r2SCAN+rVV10 predicts that AgSbTe₃ [C2, No. 5] has a volume of 30.1 Å³/atom.
Experiment gives BaAgSb (P63/mmc) a volume of 30.99 Å³/atom (diffraction). r2SCAN+rVV10 gives BaAgSb [P-62m] a volume of 29.9 Å³/atom.
When ClFeO (Pmmn) is measured, the volume is 16.47 Å³/atom (diffraction). r2SCAN+U gives ClFeO [Pca2₁, No. 29] a volume of 21.4 Å³/atom.
r2SCAN+U gives HgNi₃O₄ [P3̄m1, No. 164] a volume of 10.8 Å³/atom.